Simulation summary

PBE0 predicts that trigonal MoSSe (P3̄m1) has a calculated Eg of 1.77 eV. Measurements on MoSSe (P3m1) find a band gap of 1.96 eV (film, 1 layer, 13 K, scanning tunnelling spectroscopy).
PET-OMat-S (machine-learned potential) gives monoclinic intermetallic TiMoAl₆ (C2/m) a lowest zone-center optical phonon frequency (negative if imaginary) of 166.3 cm^-1.
DFT (PBE) predicts that cubic SrTiO3 (Pm-3m) has a bulk modulus B of 169 GPa. Measurements on it find a bulk modulus of 176 GPa (tausonite, powder, isothermal, static compression).
MACE-MPA-0+D3(BJ) (machine-learned potential) predicts that tetragonal niobium oxide arsenate (NbAsO₅) (P4/nmm) (-1% [110] uniaxial strain) has a V/N of 13.4 Å³ per atom.
DFT-LDA gives cubic Rb₂SbNbO₆ (Fm3̄m) (remark: doubtful) a reciprocal of the direction-averaged inverse hole effective mass of 1.315 m_e.
GFN1-xTB (tight binding) predicts that wurtzite GaAs (P63mc) (+1% biaxial strain in the (10-10) plane) has a V/N of 24.4 Å³ per atom. In experiments on unstrained GaAs (F-43m), the volume is 22.59 Å³/atom (diffraction).
PET-OMAD-S+D3(BJ) (machine-learned potential) gives Cd3Bi2S2Cl8 (C2/m) a ΔEf of -0.97 eV/atom.
DFT (PBE) predicts that YAg2 (I4/mmm) has an average DOS within approximately ±0.2 eV of the Fermi level of 0.428 states/eV per atom and an average Fermi velocity of 5.567 10⁵ m/s.
DFT (r2SCAN) gives orthorhombic intermetallic Ag₅AuSn₂ (Pmm2) (constrained to the Ag₅CuSn₂ lattice) an avg. NN distance rNN of 2.896 angstrom and an average Au-site bond length (12 nearest neighbors) of 2.951 angstrom.
DFT (PBE) predicts that TiSiO4 (F-43m) has an εs of 5.0. Measurements on Ti0.5Si0.5O2 (alloy) find a static permittivity of 23 (sol-gel film calcined at 600 C, 0.5 kHz to 13 MHz, approximate).
DFT (r2SCAN) gives NaAuBr2 (R-3m) a V/N of 25.2 Å³ per atom.
DFT (PBE) gives tetragonal intermetallic PtPdNi₂ (I4/mmm) (constrained to the CoPdNi₂ lattice) a magnetic moment per atom of 0.49 μB per atom.
r2SCAN+SOC gives tetragonal SnCa₂GeF₈ (P4mm) (remark: doubtful: it includes the strain energy of another functional's geometry) a ΔEf of -3.17 eV/atom.
PET-OMat-S (machine-learned potential) gives Heusler TaRu2Al (Fm-3m) (at 15 GPa) a lowest zone-center optical phonon frequency (negative if imaginary) of 191.8 cm^-1.
revPBE gives hexagonal VWS₂Se₂ (P6̄m2) a magnetic moment per atom of 0.12 μB per atom.
GLLB-SC predicts that orthorhombic GeSi₃O₈ (Cmmm) (+3% (001) biaxial strain) has a reciprocal of the direction-averaged inverse hole effective mass of 1.778 m_e.
WC predicts that monoclinic ruthenium cobalt zirconium silicide RuCoZr₂Si₈ (P2/m) (at 2.5 GPa) has an average DOS within approximately ±0.4 eV of the Fermi level of 0.347 states/eV per atom.
DFT (PBEsol) gives CaIrO3-type gallium oxide (Cmcm) a ΔEf of -1.68 eV/atom. In experiments on Ga2O3 (C2/m), the formation enthalpy is -1080 kJ/mol, or -2.239 eV/atom (298 K).
DFT (r2SCAN) gives zincblende aluminum arsenide (F4̄3m) a polycrystalline shear modulus in the Voigt-Reuss-Hill approximation of 44.59 GPa, a Young's modulus (Voigt–Reuss–Hill average) of 112.0 GPa, a relative total energy (Pa3̄ phase taken as zero) of -179.5 meV atom⁻¹, a Poisson's ratio from the Hill-averaged bulk and shear moduli of 0.256 and a HV (empirical estimate) of 6.733 GPa. Measurements on AlAs (F-43m) find a shear modulus of 44 GPa, a Young's modulus of 116 GPa, a Poisson's ratio of 0.27 and a hardness of 505 kgf/mm² (zincblende).
rev-vdW-DF2 gives hexagonal La₂BeSb₂Te (P6̄m2) (at 1.5 GPa) a conduction-band effective mass of 0.49 m_e.
DFT (PBEsol) gives BiPb2NbO6 (Pmm2) a V/N of 16.7 Å³ per atom.
r2SCAN+rVV10 predicts that orthorhombic MoTeO₆ (Pmn2₁) (remark: doubtful: the average over energy may be far from the value at the Fermi level itself, and can even change the other way) has an average DOS within approximately ±0.4 eV of the Fermi level of 0.144 states/eV per atom.
DFT (r2SCAN) predicts that ZrTiO4 (I-4m2) (+1% uniaxial strain along [110], other dimensions held) has a calculated Eg of 2.62 eV. As measured, unstrained ZrTiO4 (alloy, Pbcn) has a band gap of 3.65 eV (diffuse reflectance at room temperature).
AM05 gives tetragonal cobalt nickel tin silicide CoNiSnSi (P4mm) (-1% (001) biaxial strain) a V/N of 13.4 Å³ per atom.